Calculated properties

With MACE-MPA-0 (machine-learned potential), we obtain for GaSe in Fm-3m (remark: doubtful: it includes the strain energy of another functional's geometry) an E_f of -0.4 eV atom⁻¹. Experiment gives GaSe (phase not stated) a formation enthalpy of -161.2 kJ/mol.
With rev-vdW-DF2, we obtain for monoclinic Pb4S2SeTe in No. 6 (+0.75% biaxial strain in the (100) plane) a longest S bond length in the first coordination shell of 3.256 angstrom and a lattice strain perpendicular to the (100) planes of -0.845 %.
With GGA-PBEsol, we obtain for tetragonal PbAl2ZrO6 in No. 123 an electron band mass of 0.68 m_e.
Calculations on orthorhombic Mo2S3Se in No. 25 with GFN1-xTB (tight binding) (remark: doubtful: it relaxed to a cell whose proportions differ from the given one's by over 8%) yield a calculated smallest direct gap of 0.893 eV.
Calculations on B2 WMo in Pm-3m (started as P4/mmm) with PET-OMat-S (machine-learned potential) yield an E_f of 0.0 eV atom⁻¹.
Calculations on LiInTe2 in R3m with PET-OMat-S+D3(BJ) (machine-learned potential) yield a bulk modulus B of 25 GPa.
Calculations on CdIn2Se4 in P-42m (+2.25% shear strain between [110] and [001]) with GGA-PBEsol yield a mean NN distance of 2.610 angstrom, a distance from cadmium to the closest atom in its first coordination shell of 2.635 angstrom and a longest Cd bond length in the first coordination shell of 2.645 angstrom.
Calculations on cubic bismuth oxide in No. 227 with rev-vdW-DF2 yield an atomic volume of 18 Å³/atom. In the lab, Bi2O3 (P-421c) shows a volume of 16.91 Å³/atom (diffraction).
With r²SCAN, we obtain for tetragonal Cu3In4 in No. 139 a DOS near E_F (about ±0.2 eV) of 0.352 states/eV per atom.
Calculations on Ge4S2SeTe in Cm with LDA (remark: doubtful: it includes the strain energy of another functional's geometry) yield an energy relative to the Pm ordering with 22% unlike pairs of 1.801 meV atom⁻¹.
With GGA-PBE, we obtain for CrTaS4 in Cmmm a DOS near E_F (about ±0.2 eV) of 0.380 states/eV per atom, a spin polarization ratio near the Fermi energy of 50.52 % and a largest single-site spin moment (m_max) of 2.384 Bohr magnetons.
Calculations on defect chalcopyrite cadmium gallium selenide in No. 82 with r²SCAN yield an atomic volume of 26 Å³/atom. In experiments on it, the volume is 25.28 Å³/atom (diffraction).
Calculations on cubic nickel orthosilicate in No. 227 (spins alternating (001) planes) with PBE+U (remark: doubtful: it includes the strain energy of another functional's geometry) yield a total energy relative to the FM-initialised calculation of 6.66 meV per Ni atom.
With rSCAN, we obtain for cubic KRbCu2F6 in No. 225 a DOS near E_F (about ±0.2 eV) of 0.366 states/eV per atom.
Calculations on tetragonal Pb2ZrHfO6 in No. 107 with vdW-DF-cx yield an atomic volume of 14 Å³/atom.
Calculations on a sheet of NbMoS4 with RPBE yield a work function Φ of 6.0 eV.
With GGA-PBE, we obtain for rhombohedral thallium hexafluoroarsenate in No. 148 a directionally averaged hole effective mass (harmonic mean) of 3.069 m_e.
With LAK, we obtain for orthorhombic Ti2PdAu in No. 25 (+1.5% uniaxial strain along [001]) a calculated bandgap of 0.0 eV.
Calculations on tetragonal SnZnO2 in No. 99 (at 4 GPa) with PBE+D3(BJ) yield an atomic volume of 14 Å³/atom.
With GGA-PBE, we obtain for monoclinic HfTaNbN3 in No. 8 an atomic volume of 11 Å³/atom.
With GGA-PBEsol, we obtain for Cu2ScGaO4 in P-3m1 (at 3 GPa) a cell length a of 3.065 angstrom, a c-axis length of 11.37 angstrom, a density of 5.491 g/cm^3, a mean NN distance of 1.875 angstrom and an average distance from the Sc site to its 6 nearest neighbors of 2.067 angstrom.
With rigid-ion Morse (force field), we obtain for SnGeSi2O8 in Pmmm (+0.75% shear strain between [100] and [001]) a total energy per atom referenced to zero strain of 0.161 meV atom⁻¹ and a shear stress τ of 0.725 GPa.
Calculations on tetragonal Ba4Hf2ZrTiO12 in No. 107 (-0.5% uniaxial strain along [100]) with PET-OMAD-S (machine-learned potential) yield an atomic volume of 14 Å³/atom.
Calculations on rhombohedral ScLuO3 in No. 155 with GGA-PBE yield an atomic volume of 13 Å³/atom.